NiAs-type MgSe (P63/mmc), (10-10) surface, 10.0 Å film by r2SCAN meta-GGA => ionisation energy 6.36 eV
PbSnO3 (C2/m), (100) surface, 12.6 Å film by HSE06 hybrid DFT => ionisation energy 7.31 eV
cadmium cyanamide (CdCN2) (I-42d, No. 122), (1 1 0) surface, t_film = 6.9 Å by WC => ionisation energy 6.04 eV
ZnSnS2 (Cm, No. 8), atomically thin sheet, N = 2 layers by r²SCAN+D3(BJ)-ATM+SOC (remark: doubtful) => ionisation energy 6.10 eV
GaAlTe3 (Cc), (010) surface, 12.6 Å film by DFT (PBEsol) => ionisation energy 5.02 eV
germanium monosulfide (GeS) (R3m, No. 160), (11-20) surface, t_film = 11.3 Å by DFT-LDA => ionisation energy 5.04 eV; vs experiment: GeS (orthorhombic (GeS-type, Pnma)): ionisation energy 5.7 eV (photoemission)
W5S7Se3, Sb_S (site 3 of 7) in a sheet, 1 in every 14 substituted by HISS => ionisation energy 5.83 eV
SrZnAsF, (100) film, about 8 Å thick, with Bi for the outermost As by r2SCAN meta-GGA => ionisation energy 2.86 eV
PuSbTe (P4/nmm, No. 129), (1 0 0) surface, t_film = 4.3 Å by r2SCAN meta-GGA => ionisation energy 5.09 eV
VHfO4 (C2/m, No. 12), (1 0 0) surface, t_film = 18.1 Å by HSE06 hybrid DFT => ionisation energy 6.48 eV
ZnSe (R3m), (11-20) surface, 8.0 Å film by HSE06 hybrid DFT => ionisation energy 6.44 eV; vs experiment: ZnSe (F-43m): ionisation energy 6.82 eV (vacuum-cleaved surface)
HgRbBr3 (C2/m, No. 12), (0 0 1) surface, t_film = 10.2 Å by DFT-LDA => ionisation energy 6.49 eV
KLuO2 (R-3m), (11-20) surface, 5.0 Å film by r2SCAN meta-GGA => ionisation energy 3.50 eV
calcium hydride iodide (CaHI), Sr_Ca in a sheet, with 25% strontium by DFT-LDA => ionisation energy 6.59 eV
GaMgAs (C2, No. 5), (1 0 0) surface, t_film = 7.4 Å by DFT-LDA => ionisation energy 4.63 eV
CaBaSi (Pnma, No. 62), (0 1 0) surface, t_film = 7.5 Å by HSE06 hybrid DFT => ionisation energy 2.98 eV
ZnLi2SiS4 (I-4, No. 82), (1 0 0) surface, t_film = 5.5 Å by r2SCAN meta-GGA => ionisation energy 6.06 eV
AlGaN2 (Pna21, No. 33), (1 0 0) surface, t_film = 8.2 Å by HSE06 hybrid DFT => ionisation energy 6.34 eV
AuPb2I7 (P-1, No. 2), (1 0 0) surface, t_film = 17.3 Å by DFT (PBEsol) => ionisation energy 5.84 eV
rubidium nickel tribromide (RbNiBr3) (P63/mmc, No. 194), (11-20) surface, t_film = 10.9 Å by r2SCAN meta-GGA (remark: not the ground state) => ionisation energy 5.91 eV
antimony(III) selenide (Sb2Se3), atomically thin sheet by HSE06@PBE => ionisation energy 5.39 eV
lithium cadmium borate (LiCdBO3) (P-1, No. 2), (0 0 1) surface, t_film = 16.5 Å by BEEF-vdW => ionisation energy 6.18 eV
MgSe2 (C2/m, No. 12), (0 0 1) surface, t_film = 9.7 Å by HISS+SOC => ionisation energy 6.62 eV
KZn4P3 (R-3m), (11-20) surface, 10.0 Å film by sX-LDA => ionisation energy 4.67 eV